First-principles data

- cubic BaCrF₆ in Fm3̄m, using the SrCrF₆ cell parameters: r²SCAN (remark: doubtful: the run may have ended in a false, metastable or unconverged electronic or spin state) density of states within about 0.2 eV of the Fermi level 0.973 states/eV per atom, spin polarisation near the Fermi level 100 %
- trigonal Cd₂Au₂AsSb in P3m1: HSE06 (remark: doubtful: it includes the strain energy of another functional's geometry) formation energy -0.02 eV per atom
- Y2Sc2InN5 in Imm2: r²SCAN computed band gap 1.06 eV
- Y2ScMo9 in R-3m: PBEsol+DMFT largest lasting moment of a d shell in the paramagnet 0.114 μB, largest instantaneous moment of a d shell 1.799 μB, mass enhancement of the quasiparticles 1.101
- rhombohedral LuSF in R3̄m, shear strain of +2.25% between the [0001] and [112̄0] directions: HSE06 computed band gap 3.35 eV
- tetragonal CdGa₂Te₄ in P4̄2m: r²SCAN onset of strong absorption (10 per μm) 2.154 eV, reflectance at 589 nm 30.99 %, refractive index at 589 nm 3.452, extinction coefficient at 589 nm 0.434, refractive index at 193 nm 1.442, extinction coefficient at 193 nm 2.285; vs observed: CdGa2Te4 (I-4): refractive index 3 (spectroscopic ellipsometry)
- trigonal Rh₅Co₇ in P3m1: HSE06 (remark: doubtful: it includes the strain energy of another functional's geometry) formation energy -0.08 eV per atom
- tetragonal Na₂InGaSe₄ in I4̄: r²SCAN volume 28.4 Å³ per atom